Calculated properties

1. Ni$_3$ZnLa$_4$O$_{10}$ [P$\bar{1}$]: PET-OMat-S (machine-learned potential) G$_{VRH}$ 43.50 GPa, Young's modulus (Voigt–Reuss–Hill average) 116.5 GPa, polycrystalline Poisson's ratio ν (Hill average) 0.340, v$_L$ (polycrystal) 5.228 km/s, isotropic aggregate V$_S$ 2.577 km/s, Θ$_D$ (elastic) 362.0 K
2. Sc6TeSSe [Cm]: WC (remark: doubtful: the average over energy may be far from the value at the Fermi level itself, and can even change the other way) DOS within ~0.2 eV of E$_F$ 0.838 states/eV per atom
3. Rh$_5$Ta [Cmmm], under biaxial strain of +0.5% in the (010) plane: hybrid DFT (HSE06) average volume per atom 14.1 A^3/atom
4. Cu$_2$Rh$_3$ [R$\bar{3}$m]: DFT (LDA) DOS within ~0.2 eV of E$_F$ 1.073 states/eV per atom
5. Sn$_2$CaS$_3$ [P$\bar{3}$m1]: r²SCANh+SOC theoretical band gap E$_g$ 1.00 eV
6. C$_3$H$_5$N$_3$O$_8$ [Cmc2$_1$]: SevenNet-l3i5+D3(BJ) (machine-learned potential) formation energy per atom -0.30 eV/atom
7. In$_4$YLaCa$_2$Si$_4$ [C2/m]: MACE-MPA-0 (machine-learned potential) bulk modulus 49 GPa
8. Cd$_3$Mg$_2$Se$_3$Te$_2$ [R3m]: DFT (r2SCAN) a-axis lattice constant 4.418 Å, lattice constant c 53.94 Å, density ρ 4.797 g cm⁻³, mean NN distance 2.657 Å, shortest Mg–X distance (X in the first shell) 2.565 Å, longest Mg bond length in the first coordination shell 2.746 Å
9. t-zirconia: MS1 average volume per atom 11.5 A^3/atom; vs expt.: volume = 11.13 Å³/atom (diffraction)
10. H$_2$CdF$_4$ [C2/m], P = 2.5 GPa: hybrid DFT (HSE06) theoretical minimum direct band gap 6.992 eV, directional harmonic mean hole mass ⟨1/m$_h$*⟩⁻¹ 2.733 mₑ
11. Pb$_7$SnSe$_4$Te$_4$ [Pm], (010) plane strained biaxially by -2.4%, remaining dimensions unchanged: r²SCAN+rVV10 theoretical minimum direct band gap 0.380 eV
12. Zn$_7$Rh [Fm$\bar{3}$m]: hybrid DFT (HSE06) theoretical band gap E$_g$ 0.00 eV
13. Ru$_3$VNbSi$_2$ [R3m], under biaxial strain of +3% in the (0001) plane: SevenNet-0 (machine-learned potential) average volume per atom 15.1 A^3/atom
14. OsCoBa$_2$O$_6$ [P4/mmm], P4/mmm-type order, 67% pairs of dissimilar atoms: DFT (LDA) net spin moment 0.37 μB/atom
15. Zn$_2$Pb$_2$SeTe$_3$ [P$\bar{4}$m2], P = 1.5 GPa: hybrid DFT (HSE06) theoretical band gap E$_g$ 0.31 eV
16. stannous pyrophosphate [P2$_1$/c], using the Cu$_2$P$_2$O$_7$ cell parameters: hybrid DFT (HSE06) theoretical minimum direct band gap 3.452 eV
17. AlGa$_4$CuTe$_8$ [P$\bar{4}$2m]: PET-OMat-S (machine-learned potential) c$_{44}$ 23.39 GPa, polycrystalline Poisson's ratio ν (Hill average) 0.245, v$_L$ (polycrystal) 3.158 km/s, isotropic aggregate V$_S$ 1.834 km/s, Θ$_D$ (elastic) 192.3 K
18. potassium niobate [Amm2], +4.5% shear deformation between [001] and [100]: hybrid DFT (HSE06) (remark: doubtful: the cells may differ in a second way, such as a distortion that only some of them made, so their differences needn't come from the stated change) electron effective mass m* 0.58 mₑ
19. manganese dicyanamide [P4$_2$/mnm]: DFT (PBEsol) (remark: not the ground state) c$_{44}$ 7.02 GPa, largest atomic spin magnetic moment 4.373 μ_B, polycrystalline Poisson's ratio ν (Hill average) 0.373; vs expt.: MnC4N6 (Pnnm): ordered moment = 4.61 μB (for Mn, neutron powder diffraction)
20. Hf3Pb [Cmcm]: hybrid DFT (HSE06) theoretical band gap E$_g$ 0.00 eV
21. Y2SiCrO8 [I-4]: mBJ electron effective mass m* 5.00 mₑ
22. In$_2$AgAuNi$_2$ [Amm2]: DFT (r2SCAN) formation energy per atom -0.10 eV/atom
23. CdPd$_3$Mg$_4$ [R$\bar{3}$m]: DFT (r2SCAN) c$_{33}$ 159.0 GPa, c$_{44}$ 28.20 GPa, polycrystalline Poisson's ratio ν (Hill average) 0.342, v$_L$ (polycrystal) 4.441 km/s, isotropic aggregate V$_S$ 2.179 km/s, Θ$_D$ (elastic) 284.5 K
24. TiSc$_2$O [P6$_3$/mmc], using the Sc$_2$ZrO cell parameters: DFT (PBEsol) DOS within ~0.2 eV of E$_F$ 0.990 states/eV per atom